Formula, Symmetry, Functional, Volume [Å³/atom], observed
RuPdSi4, R-3m, GGA-PBE, 15.7, -
columbite-type stannic oxide, -, PET-MAD-S 1.6 (machine-learned potential), 11.9, SnO2 (P42/mnm): volume = 11.91 Å³/atom (diffraction)
rhodium aluminide, R-3m, SevenNet-0 (machine-learned potential), 13.6, -
Be4SeS3, P-43m, LDA, 14.5, -
sodium zinc antimonide, P4/nmm, WC, 23.7, volume = 24.61 Å³/atom (diffraction)
TaVNb2O10, Pm, GGA-PBE, 17.0, -
Li18Si7Ge, P3m1, PET-OMat-S (machine-learned potential), 15.0, -
Sc2AlGaO6, R3, GGA-PBEsol, 10.2, -